We ran HSE on SrCaAu2Zn2 (space group Pmc21, orthorhombic) (1:1 superlattice) and found that its calculated electronic band gap is 0.00 eV.
When MnFePtNi3 (space group Pmmm, orthorhombic) (2:2 superlattice) is calculated with GGA-PBEsol, the calculated electronic band gap is 0.00 eV.
When pyrite-type PdSe2 is calculated with N12-SX, the calculated electronic band gap is 0.00 eV. Experiment gives PdSe2 (layered pentagonal, Pbca) a band gap of 0.5 eV (optical transmission and reflection).
When SnSiO4 (space group I41/a) is calculated with GGA-PBEsol, the calculated electronic band gap is 2.04 eV.
We ran rev-vdW-DF2 on NbMoWAl (space group P4/mmm, tetragonal) (1:1 superlattice) and found that its calculated electronic band gap is 0.00 eV.
We ran r²SCAN+D4 on a sheet of SiS2 (two layers, turned 180°, S over S) and found that its calculated electronic band gap is 1.71 eV.
When Cu2CdGeSe2S2 (space group P-42m, tetragonal) (2:2 superlattice) is calculated with HSE, the calculated electronic band gap is 1.29 eV.
We ran GW (G₀W₀@PBE) on Ga2PAs (space group Cm, monoclinic) and found that its calculated electronic band gap is 1.67 eV. As measured, Ga2PAs (alloy, F-43m) has a band gap of 2.0 eV (300 K).
We ran HSE on PtPdCo3 (space group Imm2, orthorhombic) and found that its calculated electronic band gap is 0.00 eV.
We ran r²SCAN on TiGe (space group Pnma, orthorhombic) and found that its calculated electronic band gap is 0.00 eV.
We ran PBE0@PBE on a free-standing 2D crystal of HfSSe and found that its calculated electronic band gap is 2.37 eV.
We ran HSE on Ni2N (space group Pnnm) and found that its calculated electronic band gap is 0.00 eV.
When VPdPt4 (space group C2/m, monoclinic) is calculated with LDA, the calculated electronic band gap is 0.00 eV.
We ran HISS on SrFeO2 (space group Cmcm, orthorhombic) and found that its calculated electronic band gap is 3.24 eV.
We ran HSE on MnCoSi (space group Pnma) and found that its calculated electronic band gap is 0.00 eV.
When SmOBr (space group P4/nmm) is calculated with HSE06+D3(BJ) (remark: doubtful), the calculated electronic band gap is 3.12 eV.
When CdZn2BiSb (space group P-3m1) (2 + 2 superlattice) is calculated with HSE, the calculated electronic band gap is 0.00 eV.
When zinc-blende GaSb is calculated with HSEsol, the calculated electronic band gap is 0.66 eV. In the lab, it shows a band gap of 0.75 eV (zincblende, 300 K).
When Ti2CoRhCu2 (space group Amm2) (1 + 1 superlattice) is calculated with r²SCAN, the calculated electronic band gap is 0.00 eV.
We ran HSE on SrAgBi (space group P63mc, hexagonal) and found that its calculated electronic band gap is 0.00 eV.
When CoZnSn (space group Amm2, orthorhombic) is calculated with WC, the calculated electronic band gap is 0.00 eV.
We ran r²SCAN on Co6AlGa (space group P4/mmm, tetragonal) (1:1 superlattice) and found that its calculated electronic band gap is 0.00 eV.
When Cu2AuGaSe2S2 (space group P-42m, tetragonal) (2:2 superlattice) is calculated with GGA-PBEsol, the calculated electronic band gap is 0.00 eV.
When RhZn2Ga (space group P21/m) is calculated with r²SCAN, the calculated electronic band gap is 0.00 eV.
When NaTaO3 (space group R3c, rhombohedral) is calculated with LDA, the calculated electronic band gap is 2.80 eV. In the lab, NaTaO3 (perovskite, Pnma) shows a band gap of 4.0 eV (powder, diffuse reflectance).
When RbGaAsH (space group P63mc, hexagonal) is calculated with HSE, the calculated electronic band gap is 1.76 eV.
When ZnCoPd6 (space group P-6m2) (1 + 1 superlattice) is calculated with PBEsol+DMFT, the calculated electronic band gap is 0.00 eV.
We ran HISS on Hf2OsIn3 (space group P63/mmc) and found that its calculated electronic band gap is 0.00 eV.
When SrCaCo4Ga4 (space group P2/c, monoclinic) (2:2 superlattice) is calculated with HSE, the calculated electronic band gap is 0.40 eV.
When Zn4SSeTe2 (space group I-4) is calculated with M11, the calculated electronic band gap is 6.76 eV.
When Ag2AlGaO4 (space group P-6m2, hexagonal) (2:2 superlattice) is calculated with HSE, the calculated electronic band gap is 2.38 eV.
When Mg2YAg (space group F-43m, cubic) is calculated with HSE, the calculated electronic band gap is 0.00 eV.